formula, space group, case, functional, remark, computed smallest valence-to-conduction band gap at the same k-point [eV], expt.
ordered Mg0.5Cd0.5Cl2, "C2/m, monoclinic", "2D form, 2 layers thick", PBEsol+D3, -, 4.232, -
tungsten sulfide selenide, "C2/m, monoclinic", -, HSE06@PBE, -, 1.860, "WSeS (alloy, P63/mmc): optical gap 1.77 eV (1 layer, micro-photoluminescence peak)"
tetragonal hafnium dioxide, -, -, HSEsol, -, 6.262, "HfO2 (monoclinic, P21/c): smallest direct gap 5.61 eV (powder, 300 K, diffuse reflectance)"
wurtzite Si0.5Ge0.5 (11-20), -, 11.9 Å thick hydrogen-passivated film, GGA-PBE, -, 1.441, -
InAgTe2 (100), "P-42_1m, tetragonal", film thickness 11.0 Å, r²SCAN+D3(BJ), -, 0.603, "bulk InAgTe2 (I-42d): smallest direct gap 1.12 eV (300 K, absorption)"
GaAlNP, P3m1, "(11-20) surface, 3.5 Å film", PBEsol+D3, -, 2.502, -
tin difluoride (001), "P4_12_12, tetragonal", film thickness 6.3 Å, HSE06@PBE, -, 4.166, -
aluminium arsenide, -, "(110) thin film, ca. 12 Å thick, outermost arsenic exchanged for phosphorus", LDA, -, 1.466, -
T2-MgAl2C2 (10-11), -, film thickness 7.9 Å, HSE06@PBE, -, 2.412, -
hexagonal tungstic oxide (11-20), "P6/mmm, hexagonal", film thickness 12.4 Å, GGA-PBE, -, 1.130, "bulk WO3 (P21/c): smallest direct gap 3.5 eV (direct optical gap, photoelectrochemical)"
sodium azide (100), "C2/m, monoclinic", film thickness 11.8 Å, HSE06@PBE, -, 5.480, -
InGaAsP, "P3m1, trigonal", -, PBE0@PBE, -, 1.362, -
InAlPAs (11-20), "R3m, rhombohedral", film thickness 4.1 Å, HSE, -, 2.735, -
PbBrI, P3m1, "sheet, 1 layer", HSE06@PBE, -, 3.847, -
CdO, F-43m, -, HSE, -, 0.998, "CdO (rocksalt, Fm-3m): smallest direct gap 2.3 eV (optical band gap)"
PbSnSSe, "R3m, rhombohedral", -, GGA-PBEsol, doubtful: the gap is so narrow that the bands may be crossed or inverted, 0.045, -